DFT results

Task: estimate the HSE06 result for C10H24ClGaN2O2 [P-1].
Answer: theoretical least direct gap 6.37 eV and theoretical band gap with spin-orbit coupling 6.34 eV

Q: What does HSE06 give for AgPb(CO3)2 [C2/c]?
A: The theoretical least direct gap is 1.49 eV and the theoretical band gap with spin-orbit coupling is 1.34 eV.

Task: estimate the HSE06 result for C8H6Cl2Cu2N4 [P21/c].
Answer: theoretical least direct gap 1.78 eV and theoretical band gap with spin-orbit coupling 1.68 eV

Task: estimate the r²SCAN+rVV10 result for C13H8BrNO3S [P-1].
Answer: theoretical least direct gap 1.94 eV

Q: What does HSE06 give for SrCu3Zr4O12 [Im-3]?
A: The theoretical least direct gap is 3.80 eV.

Q: What does r²SCAN+rVV10 give for Rb2CeI4Cl2 [C2/m]?
A: The theoretical least direct gap is 0.96 eV and the theoretical band gap with spin-orbit coupling is 0.85 eV.

Q: What does HSE06 give for K2TlInSe4 [I-4]?
A: The theoretical least direct gap is 1.68 eV, the theoretical band gap with spin-orbit coupling is 1.64 eV and the theoretical least direct gap with spin-orbit coupling is 1.64 eV.

Task: estimate the HSE06 result for copper aluminum diselenide [P42/m].
Answer: theoretical least direct gap 3.92 eV and theoretical band gap with spin-orbit coupling 3.38 eV
In experiments on CuAlSe2 (I-42d), the band gap is 2.67 eV (295 K). In experiments on CuAlSe2 (chalcopyrite, I-42d), the band gap is 2.67 eV (298 K).

Task: estimate the HSE06 result for Zn2NiO4 [Imma].
Answer: theoretical least direct gap 0.96 eV

Q: What does HSE06 give for C18H48Ge4Si [R3]?
A: The theoretical least direct gap is 5.75 eV and the theoretical band gap with spin-orbit coupling is 5.64 eV.

Task: estimate the HSE06 result for BaLaAgTe3 [P21/m].
Answer: theoretical least direct gap 1.38 eV, theoretical band gap with spin-orbit coupling 1.18 eV and theoretical least direct gap with spin-orbit coupling 1.21 eV

Task: estimate the HSE06 result for Ag2ZnGeTe4 [I-4].
Answer: theoretical least direct gap 0.90 eV, theoretical band gap with spin-orbit coupling 0.68 eV and theoretical least direct gap with spin-orbit coupling 0.68 eV

Q: What does HSE06 give for C10H18P2Pb [C2/c]?
A: The theoretical least direct gap is 2.57 eV, the theoretical band gap with spin-orbit coupling is 2.42 eV and the theoretical least direct gap with spin-orbit coupling is 2.42 eV.

Task: estimate the HSE06 result for Na2TlSnBr6 [R3].
Answer: theoretical least direct gap 0.77 eV and theoretical band gap with spin-orbit coupling 0.58 eV

Task: estimate the HSE06 result for InMoOF2 [P4/mmm].
Answer: theoretical least direct gap 1.53 eV

Task: estimate the HSE06 result for CeInSn2Br8 [P2/m].
Answer: theoretical least direct gap 2.95 eV

Q: What does r²SCAN+rVV10 give for LaMg3Bi3 [R-3]?
A: The theoretical least direct gap is 1.43 eV and the theoretical band gap with spin-orbit coupling is 0.52 eV.

Q: What does HSE06 give for CsNdNb2O7 [P4/mmm] (remark: 4f levels left out)?
A: The theoretical least direct gap is 3.26 eV.

Task: estimate the HSE06 result for KSi2P3 [C2/c].
Answer: theoretical least direct gap 1.77 eV and theoretical band gap with spin-orbit coupling 1.68 eV

Q: What does r²SCAN+U give for Na2Mn(PO4)F [P21/c]?
A: The theoretical least direct gap is 3.98 eV.

Task: estimate the HSE06 result for Na2HoPuTe4 [P2/m] (remark: 4f levels left out).
Answer: theoretical least direct gap 1.76 eV

Task: estimate the HSE06 result for KTiSnCl6 [C2/c].
Answer: theoretical least direct gap 2.58 eV and theoretical band gap with spin-orbit coupling 2.51 eV

Q: What does HSE06 give for K3Ce3US8 [R-3m]?
A: The theoretical least direct gap is 2.61 eV.

Q: What does HSE06 give for Er(OH)2Br [P21/m] (remark: 4f levels left out)?
A: The theoretical least direct gap is 5.24 eV.

Task: estimate the HSE06 result for Sr3ScRhO6 [R-3c].
Answer: theoretical least direct gap 4.26 eV and theoretical band gap with spin-orbit coupling 4.20 eV

Task: estimate the HSE06 result for Na3LiPa2Te6 [C2/m].
Answer: theoretical least direct gap 2.25 eV

Q: What does HSE06 give for C10H24N2O2 [P21]?
A: The theoretical least direct gap is 6.32 eV and the theoretical band gap with spin-orbit coupling is 6.25 eV.

Task: estimate the HSE06 result for SrMgCu2H6 [C2/c].
Answer: theoretical least direct gap 2.36 eV and theoretical band gap with spin-orbit coupling 2.36 eV

Task: estimate the HSE06 result for Tl2CrUCl8 [P-1].
Answer: theoretical least direct gap 2.52 eV

Task: estimate the HSE06 result for BaBi2US6 [R-3].
Answer: theoretical least direct gap 2.51 eV

Q: What does HSE06 give for BaSr3O4 [Pm-3m]?
A: The theoretical least direct gap is 3.93 eV, the theoretical band gap with spin-orbit coupling is 3.81 eV and the theoretical least direct gap with spin-orbit coupling is 3.81 eV.

Task: estimate the r²SCAN+rVV10 result for C4H14N2O11S2U [C2/c].
Answer: theoretical least direct gap 2.56 eV and theoretical band gap with spin-orbit coupling 2.30 eV